vdW-DF-cx predicts that Bi$_2$Cs$_3$I$_6$Cl$_3$ in P$\bar{3}$m1 has a length of lattice vector a of 8.207 Å and a c of 9.939 Å. In experiments on it, a = 8.244, c = 10.034 Å (trigonal layered <111> halide perovskite, 300 K, synchrotron powder XRD refinement).